Simulation summary

Q: What does r²SCANh give for rhombohedral perovskite lanthanum aluminium oxide?
A: The ΔHf is -3.65 eV atom⁻¹.
Experiment gives it a formation enthalpy of -1801.6 kJ/mol (perovskite, 298 K).

Q: What does r²SCAN+rVV10 give for ZnPdCl₆ (zinc palladium chloride) (R3)?
A: The ΔHf is -0.93 eV atom⁻¹.

Q: What does DFT-PBE give for BaU3Te5 (Cmcm)?
A: The ΔHf is -0.83 eV atom⁻¹.

Q: What does DFT-PBE give for EuAg2Si2 (I4/mmm)?
A: The ΔHf is -0.38 eV atom⁻¹.

Q: What does r²SCAN+rVV10 give for K₃In₇Cl₁₀ (potassium indium chloride) (P1)?
A: The ΔHf is -1.33 eV atom⁻¹.

Q: What does r²SCAN+rVV10 give for Ge(AsO₄)(OH)·H₂O (P-1)?
A: The ΔHf is -1.34 eV atom⁻¹.

Q: What does DFT-r2SCAN give for the Ti-Mn-Al compound TiMnAl (Imma)?
A: The ΔHf is -0.32 eV atom⁻¹.

Task: estimate the DFT-r2SCAN result for Gd₃Cu₃Sb₄ (gadolinium copper antimonide) (I-43d).
Answer: ΔHf -0.82 eV atom⁻¹

Task: estimate the DFT-r2SCAN result for chalcopyrite silver selenogallate (I-42d).
Answer: ΔHf -0.54 eV atom⁻¹
Measurements on AgGaSe2 (I-42d) find a formation enthalpy of -239.4 kJ/mol (298 K, EMF).

Task: estimate the DFT-r2SCAN result for Mo5B2P (I4/mcm).
Answer: ΔHf -0.44 eV atom⁻¹

Task: estimate the DFT-r2SCAN result for RbPt₄Ge₂ (rubidium platinum germanide) (R-3m).
Answer: ΔHf -0.44 eV atom⁻¹

Q: What does DFT-r2SCAN give for U3Ir4Ge4 (Cm)?
A: The ΔHf is -0.61 eV atom⁻¹.

Task: estimate the DFT-r2SCAN result for YHfTaO₆ (yttrium hafnium tantalum oxide) (P-1).
Answer: ΔHf -3.60 eV atom⁻¹

Task: estimate the DFT-r2SCAN result for KNi₃BiS₂ (potassium nickel bismuth sulfide) (R-3m).
Answer: ΔHf -0.34 eV atom⁻¹

Q: What does DFT-r2SCAN give for RhNbO₄ (rhodium niobium oxide) (I4₁md)?
A: The ΔHf is -2.07 eV atom⁻¹.

Task: estimate the r²SCAN+rVV10 result for AcPdSb (F-43m).
Answer: ΔHf -1.14 eV atom⁻¹

Task: estimate the DFT-PBE result for CaTaN₂ (calcium tantalum nitride) (R-3m).
Answer: ΔHf -1.22 eV atom⁻¹
Measurements on it find a formation enthalpy of -643.7 kJ/mol, or -1.668 eV/atom (powder, high-temperature oxide melt drop solution calorimetry).

Task: estimate the r²SCAN+rVV10 result for ordered Cs₀.₅Li₀.₅Cl (P3₂21).
Answer: ΔHf -2.22 eV atom⁻¹

Q: What does r²SCAN+rVV10 give for TlAc2CuSe4 (I-42d)?
A: The ΔHf is -1.58 eV atom⁻¹.

Q: What does r²SCAN+rVV10 give for KNi2AlO6 (C2/m)?
A: The ΔHf is -1.79 eV atom⁻¹.

Task: estimate the DFT-r2SCAN result for AgSn2P2 (R-3m).
Answer: ΔHf 0.08 eV atom⁻¹

Task: estimate the DFT-r2SCAN result for Bi₂ThO₃Se₂ (P4/nmm).
Answer: ΔHf -2.00 eV atom⁻¹

Q: What does r²SCAN+rVV10 give for Cs₄BiCl (cesium bismuth chloride) (P4/mmm)?
A: The ΔHf is -1.05 eV atom⁻¹.

Q: What does DFT-r2SCAN give for the Cs-Pb-Bi compound CsPbBi (Cmc2₁)?
A: The ΔHf is -0.39 eV atom⁻¹.

Task: estimate the DFT-PBE result for BeB₂CN₄ (I-4).
Answer: ΔHf -0.72 eV atom⁻¹

Q: What does DFT-r2SCAN give for Mn₆CoB₆ (manganese cobalt boride) (Cmmm)?
A: The ΔHf is -0.42 eV atom⁻¹.

Task: estimate the r²SCANh result for Na2Mo3Te3O16 (C2).
Answer: ΔHf -1.72 eV atom⁻¹

Q: What does DFT-r2SCAN give for NaBaMnRuO₆ (F-43m)?
A: The ΔHf is -1.90 eV atom⁻¹.

Q: What does DFT-r2SCAN give for NbMn₂Si₂ (niobium manganese silicide) (I4/mmm)?
A: The ΔHf is -0.37 eV atom⁻¹.

Q: What does DFT-r2SCAN give for YCu₃Ga₄O₁₂ (yttrium copper gallium oxide) (C2/m)?
A: The ΔHf is -1.74 eV atom⁻¹.

Task: estimate the r²SCAN+U result for Mn₂FeF₆ (manganese iron fluoride) (P4₂/mnm).
Answer: ΔHf -2.81 eV atom⁻¹

Task: estimate the r²SCAN+rVV10 result for lithium perchlorate (Cc).
Answer: ΔHf -0.69 eV atom⁻¹
Experiment gives LiClO4 (Pnma) a formation enthalpy of -381 kJ/mol (298.15 K).